Computed values

Li2EuGeS4 (I-42m), on the r2SCAN structure by B3LYP -> calculated Eg (direct) 2.34 eV
Bi2Ge3O9 (P63/m) by vdW-DF2 -> heat of formation -1.61 eV/atom
NaCl-type CeN by MS2 -> volume 16.0 Å³ per atom; vs observed: volume 15.73 Å³/atom (diffraction)
chromium oxide (Cr2O3) (#167) by r2SCAN+D4 (remark: in its own antiferromagnetic order) -> net magnetic moment μ 0.00 μB/atom
aluminum arsenide (AlAs) by r2SCAN+D3 (remark: without LO-TO splitting) -> highest-frequency Γ mode without LO–TO splitting 363 cm⁻¹; vs observed: highest zone-centre phonon 363 cm⁻¹ (zinc blende, Raman)
cadmium telluride (CdTe) by rev-vdW-DF2 -> second-order elastic constant C33 48.2 GPa, second-order elastic constant C44 18.2 GPa, second-order elastic constant C66 18.2 GPa; vs observed: C44 19.6 GPa (zinc blende)
Ta (Im-3m) by OFR2 -> modulus of elasticity in shear (isotropic) 65.6 GPa, tensile modulus (isotropic) 178 GPa, aggregate Poisson's ratio 0.357, second-order elastic constant C11 281 GPa, second-order elastic constant C12 171 GPa, second-order elastic constant C13 171 GPa; vs observed: shear modulus 69 GPa (bcc (A2)), Young's modulus 185 GPa (annealed), Poisson's ratio 0.342 (fiber), C11 260.9 GPa (single crystal, 300 K), C12 161 GPa (bcc)
C15 LuFe2 (#227) by rVV10 -> unit cell dimension a 7.148 Å; vs observed: a = 7.215 Å (MgCu2 type)
Nb2CAs MAX phase by PBE+D3 -> modulus of elasticity in shear (isotropic) 129 GPa, tensile modulus (isotropic) 325 GPa, aggregate Poisson's ratio 0.256, second-order elastic constant C11 351 GPa, second-order elastic constant C12 115 GPa, second-order elastic constant C13 180 GPa
orthorhombic SiS2 by PBEsol -> volume 26.1 Å³ per atom; vs observed: volume 24.65 Å³/atom (diffraction)
FeSi-type PtAl by r2SCAN0 -> volume 14.3 Å³ per atom
witherite (BaCO3) by r2SCAN0 -> calculated Eg (direct) 7.38 eV
Cu2O(SO4) (C2/m) by r²SCAN -> calculated Eg (direct) 0.93 eV
NdB4 (P4/mbm) by LAK -> volume 10.9 Å³ per atom; vs observed: volume 10.56 Å³/atom (diffraction)
α-CoI2 (P-3m1) by HSE06 -> calculated electronic band gap 2.77 eV
orthorhombic FeSi2 by BEEF-vdW -> P-wave velocity 8.42 km s⁻¹, S-wave velocity VS 5.10 km s⁻¹, Debye characteristic temperature 724 K; vs observed: Debye temperature 630 K (0 K, calorimetric, heat capacity)
Ca2MgSi2O7 (#113) by PBE+D3 -> heat of formation -3.04 eV/atom; vs observed: formation enthalpy -3878.3 kJ/mol (akermanite, 298.15 K)
Ce-Ir compound CeIr2 (#227) by RPBE -> unit cell dimension a 7.665 Å; vs observed: a = 7.571 Å (C15 Cu2Mg type)
cotunnite (PbCl2) (Pnma) by RPBE -> volume 41.7 Å³ per atom; vs observed: volume 25.91 Å³/atom (diffraction)
α-BeBr2 by r²SCAN -> volume 28.7 Å³ per atom; vs observed: volume 26.77 Å³/atom (diffraction)
ZrSiS (#129) by PBE+D3 -> P-wave velocity 7.32 km s⁻¹, S-wave velocity VS 4.41 km s⁻¹, Debye characteristic temperature 567 K
rhombohedral Sb (#166) by MS2 -> P-wave velocity 3.71 km s⁻¹, S-wave velocity VS 2.22 km s⁻¹, Debye characteristic temperature 224 K; vs observed: longitudinal speed of sound 3140 m/s (α-As type), transverse speed of sound 1800 m/s, or 1.8 km/s (295 K), Debye temperature 200 K (calorimetric, heat capacity Debye fit)
tantalum nickel sulfide (Ta2NiS5) (#63) by HSEsol -> calculated electronic band gap 0.43 eV; vs observed: band gap 0.3 eV (single crystal, 15 K, electronic Raman scattering)
alpha-CsCl by r2SCAN+rVV10 -> P-wave velocity 3.06 km s⁻¹, S-wave velocity VS 1.77 km s⁻¹, Debye characteristic temperature 181 K; vs observed: longitudinal speed of sound 2.839 km/s (CsCl structure, polycrystal, derived from elastic constants and density, VRH average), transverse speed of sound 1.585 km/s (CsCl structure, polycrystal, derived from elastic constants and density, VRH average), Debye temperature 175 K
chromium phosphide (CrP4) (#15) by PBEsol -> volume 14.5 Å³ per atom
delta-AuSn (P63/mmc) by LAK -> unit cell dimension a 4.472 Å, unit-cell edge length c 5.817 Å; vs observed: a = 4.323, c = 5.517 Å (δ)
potassium copper gallium selenide (K2CuGa3Se6) (#15) by r2SCAN0 -> unit cell dimension a 11.020 Å, lattice constant b 11.056 Å, unit-cell edge length c 20.769 Å, β 97.69 °
rhombohedral BiFeO3 (R3c) by r2SCAN0 -> calculated Eg (direct) 4.90 eV
potassium chromium oxide (K2CrO4) (#62) by r2SCAN0 (remark: of the electrons alone, at long wavelengths) -> refraction index 1.60, birefringence δ 0.0176; vs observed: refractive index 1.722 (tarapacaite, α, orthorhombic, single crystal, at 589 nm)
HoRh (Pm-3m) by PBE -> heat of formation -0.88 eV/atom; vs observed: formation enthalpy -0.904 eV/atom (298 K, high temperature calorimetry)
lithium barium fluoride (LiBaF3) (#221) by RPBE (remark: of the electrons alone, at long wavelengths) -> refraction index 1.58, birefringence δ 0.000; vs observed: refractive index 1.5 (at 589 nm)
Cs5P5Se12 (P-4) by r2SCAN+D3 -> unit cell dimension a 13.920 Å, unit-cell edge length c 7.542 Å; vs observed: a = 13.968, c = 7.546 Å (292 K, diffraction)